DFT results

When CsInBr3 (P-1) is calculated with r²SCAN+rVV10 shifted to the HSE06 gap, the refractive index at 589 nm (at 29° from b) is 1.83, the refractive index at 589 nm (at 39° from c) is 1.84 and the refractive index at 589 nm (at 53° from c) is 1.95.
We ran DFT-HSE06 on NaBaSc(BO3)2 (R-3) and found that its theoretical least direct gap is 5.83 eV and its theoretical band gap with spin-orbit coupling is 5.83 eV.
We ran r²SCAN+U on Na2NiCl2F2 (C2/m) and found that its electron mass (along b) is 1.7 m_e and its electron mass (along c) is 10 m_e.
When Rb2CaCdP2 (Ibam) is calculated with r²SCAN+rVV10, the mean Bader charge (Rb) is 0.73 e, the mean Bader charge (Ca) is 1.36 e, the mean Bader charge (Cd) is 0.45 e and the mean Bader charge (P) is -1.64 e.
We ran r²SCAN+rVV10 on RbK2Tl3Br6 (C2/m) and found that its nearest neighbours (K–Br) is 3.26 Å, its nearest neighbours (Tl–Br) is 3.26 Å and its nearest neighbours (Rb–Br) is 3.35 Å.
We ran DFT-r2SCAN on LaFeRhSi2 (I-4m2) and found that its Curie Weiss temperature is -940 K.
We ran DFT-r2SCAN on Y2Rh12As7 (P-3) and found that its states at the Fermi level per eV per atom of its element (Y 4d) is 0.53, its states at the Fermi level per eV per atom of its element (Rh 4d) is 0.85, its states at the Fermi level per eV per atom of its element (As 4s) is 0.038 and its states at the Fermi level per eV per atom of its element (As 4p) is 0.28.
We ran DFT-r2SCAN on LaYPd4Sn2 (P-6m2) and found that its absorption of a small sphere in water (400 to 700 nm) is 23 μm²/μm³ and its absorption of a small sphere in water (700 to 1350 nm) is 7.5 μm²/μm³.
We ran r²SCAN+rVV10 on CaPb3S4 (Cmmm) and found that its mean Bader charge (Ca) is 1.52 e, its mean Bader charge (Pb) is 1.06 e and its mean Bader charge (S) is -1.17 e.
When K4U3NpO12 (Im-3m) is calculated with r²SCAN+U, the theoretical band gap with spin-orbit coupling is 1.45 eV.
We ran r²SCAN+U on CuNi2AsO6 (R3) and found that its nearest neighbours (As–O) is 1.80 Å, its nearest neighbours (Cu–O) is 1.95 Å and its nearest neighbours (Ni–O) is 1.99 Å.
We ran r²SCAN+rVV10 on KCu2TaSe4 (Ama2) and found that its distance to the next valence band is 0.01 eV.
When Ba3Sr2Bi3 (P63/mcm) is calculated with r²SCAN+rVV10, the quadrupole coupling size (Sr) is 7.03 MHz, the highest NQR line (Sr) is 1.17 MHz, the field gradient Vzz (Bi) is -21.9 ×10²¹ V/m², the field gradient's asymmetry (Bi) is 0.25, the quadrupole coupling size (Bi) is 223 MHz and the highest NQR line (Bi) is 37.0 MHz.
When TaAs (I41md) is calculated with DFT-r2SCAN, the electrons per atom (filled shells, Ta 5d) is 4.2, the band centre from the Fermi level (filled shells, Ta 5d) is -3.04 eV, the electrons per atom (filled shells, As 4s) is 1.5, the band centre from the Fermi level (filled shells, As 4s) is -12.26 eV, the electrons per atom (filled shells, As 4p) is 3.6 and the band centre from the Fermi level (filled shells, As 4p) is -4.39 eV.
We ran DFT-r2SCAN on Ca2Rh4InSn3 (P-4m2) and found that its energy of formation is -0.6 eV/atom.
When Pt6InGe (P4/mmm) is calculated with DFT-r2SCAN, the elastic constant (C11) is 286 GPa, the elastic constant (C12) is 203 GPa, the elastic constant (C13) is 187 GPa, the elastic constant (C33) is 303 GPa, the elastic constant (C44) is 75.1 GPa and the elastic constant (C66) is 76.0 GPa.
When α-PbSnF4 is calculated with r²SCAN+rVV10, the mean Bader charge (Pb) is 1.64 e, the mean Bader charge (Sn) is 1.56 e and the mean Bader charge (F) is -0.80 e.
We ran DFT-r2SCAN on Zr6RuBi2 (P-62m) and found that its energy of formation is -0.4 eV/atom.
When spinel CuIn5S8 is calculated with DFT-r2SCAN, the mean Bader basin volume (Cu) is 15.4 Å³, the mean Bader basin volume (In) is 15.9 Å³ and the mean Bader basin volume (S) is 26.8 Å³.
We ran r²SCAN+rVV10 shifted to the HSE06 gap on C6H3N2SBr (P-1) and found that its onset of direct absorption at 1 per μm is 3.35 eV, its theoretical onset above band gap is 0.11 eV, its onset of direct absorption at 10 per μm is 3.41 eV, its direct absorption at 589 nm is 0.00 per μm and its efficiency of an ideal solar cell 0.5 μm thick by direct absorption is 2.0 %.
Measurements on NiSi (Pnma) find a volume of 12.09 Å³/atom (diffraction). We ran DFT-r2SCAN on B20 NiSi and found that its volume is 11 Å³/atom.
When Hf2WMn3 (R-3m) is calculated with DFT-r2SCAN, the resistivity times mean free path along worst axis is 20.7 ×10⁻¹⁶ Ω m² and the spin polarisation of current is 49 %.
We ran DFT-HSE06 on ScVNi2Sn2 (Pmn21) and found that its theoretical band gap is 0.6 eV.
When RbSn2BrCl4 (I4/mcm) is calculated with r²SCAN+rVV10, the energy above hull is 14 meV/atom, the cohesive energy is 3.25 eV/atom, the density is 3.82 g/cm³ and the formation energy with spin-orbit coupling is -1.434 eV/atom.